PBE+D3 predicts that Sn4S5Se3 (Cm) (Cm order with 54% unlike pairs) has a calculated smallest direct gap of 0.909 eV. As measured, SnS1.25Se0.75 (alloy, P-3m1) has an optical gap of 1.71 eV (300 K, piezoreflectance).
DFT (PBEsol) predicts that L12 Ni3Ge (Pm-3m) has an atomic volume of 11.0 Å3/atom.
PBE+D3 gives a sheet of Cd2PCl (+1.6% uniaxial strain in its plane, at right angles to a shortest lattice vector) (remark: doubtful) a conduction band minimum below the vacuum level of 4.37 eV.
DFT (r2SCAN) predicts that Mg2ZnO3 (P-3m1) (-2.4% uniaxial strain along [0001]) has an ε_s of 12.8.
optB88-vdW gives titanium germanide (TiGe) (P6_3/mmc) an electronic DOS g(E_F) of 0.266 states/eV per atom and an average band velocity magnitude at E_F of 3.197 10⁵ m/s.
DFT (PBEsol) predicts that Ti3C2 MXene (P63/mmc) (at 2 GPa) has an atomic volume of 11.8 Å3/atom.
DFT (PBEsol) gives modified-fluorite ruthenia (external pressure of 3 GPa) an atomic volume of 9.2 Å3/atom. Experiment gives RuO2 (P42/mnm) at ambient pressure a volume of 10.45 Å³/atom (diffraction).
PBE+D3(BJ) gives InGa3Se2S2 (P3m1) a unit-cell parameter a of 3.755 Å, a cell length c of 15.90 Å, a ρ_calc of 4.669 g/cm^3, an average nearest-neighbor distance of 2.461 Å, a shortest Ga–neighbor distance in the first coordination shell of 2.396 Å and a maximum first-shell bond length around gallium of 2.616 Å.
PET-MAD-S 1.6+D3(BJ) (machine-learned potential) gives PbZnTe2 (P-4m2) (on the lattice of HgZnTe2) (remark: without LO-TO splitting) a maximum zone-center phonon frequency (no LO-TO splitting) of 220 cm⁻¹.
PET-OMat-S (machine-learned potential) predicts that Ti2GaSeS2 (C2) has a polycrystalline shear modulus in the Voigt-Reuss-Hill approximation of 33.71 GPa, an E_Hill of 86.96 GPa and a highest phonon frequency at q = 0 for the cell used in the calculation of 312.9 cm⁻¹.
DFT (PBEsol) gives potassium gold gallium chloride (K2AuGaCl6) (Fm-3m) an atomic volume of 25.2 Å3/atom.
DFT (PBEsol) predicts that wurtzite ZnO (P63mc) (+0.5% uniaxial strain along [11-20]) (remark: without LO-TO splitting) has a maximum zone-center phonon frequency (no LO-TO splitting) of 531 cm⁻¹. Measurements on ZnO (P63mc) find a highest zone-centre phonon of 552 cm⁻¹ (the silent B1 mode, at 10 K, by inelastic neutron scattering, on a single crystal).
DFT (LDA) gives zirconium titanium nitride (ZrTiN2) (P3m1) (+0.5% (0001) biaxial strain) an electronic density of states near the Fermi level (within about 0.4 eV) of 0.367 states/eV per atom, an E(ε) − E(0) of 0.760 meV/atom and an average in-plane normal stress (+ tensile, − compressive) of 2.334 GPa.
SevenNet-0 (machine-learned potential) gives Nb2WCN2 (P3m1) (under uniaxial strain of -0.8% in the [0001] direction) an atomic volume of 11.1 Å3/atom.
DFT (LDA) gives K4SnS4 (P-43m) a polycrystalline shear modulus in the Voigt-Reuss-Hill approximation of 10.39 GPa, an E_Hill of 27.62 GPa, a stiffness matrix element C11 of 46.95 GPa, a stiffness matrix element C12 of 17.02 GPa and a stiffness matrix element C44 of 8.11 GPa.
DFT (PBE) predicts that ZrSSe (P2/m) has a calculated smallest direct gap of 0.496 eV.
DFT (LDA) gives Cr2ZrCN2 (I4mm) an electronic density of states near the Fermi level (within about 0.2 eV) of 0.658 states/eV per atom, a near-E_F spin polarization of 37.63 % and a maximum site-projected spin moment of 1.923 Bohr magnetons.
DFT (r2SCAN) predicts that tungsten molybdenum silicide (W2MoSi6) (C222) (+2.4% (100) biaxial strain) has a lowest Γ-point phonon frequency excluding acoustic modes (imaginary reported as negative) of 146.7 cm⁻¹.
AM05 gives Si5GeN8 (Pm) (-2.4% (100) biaxial strain) a hole effective mass (harmonic mean over directions) of 1.169 m_0.
MACE-MPA-0+D3(BJ) (machine-learned potential) predicts that Sr2OI2 (Cmmm) has a lowest Γ-point phonon frequency excluding acoustic modes (imaginary reported as negative) of -27.40 cm⁻¹.
DFT (LDA) gives Cs3Sb (tricesium antimonide) (Fm-3m) (external pressure of 2 GPa) an atomic volume of 38.5 Å3/atom.
PET-OMat-S (machine-learned potential) predicts that La2BiTiO6 (Fm-3m) has a lowest Γ-point phonon frequency excluding acoustic modes (imaginary reported as negative) of -232.5 cm⁻¹.
DFT (r2SCAN) gives LuYO3 (P3m1) a calculated E_gap of 4.90 eV.
DFT (PBEsol) predicts that Ga2InAsSb2 (I-4m2) (sheared by +4.5% between the [001] and [110] axes) (remark: doubtful) has an E(ε) − E(0) of 3.319 meV/atom.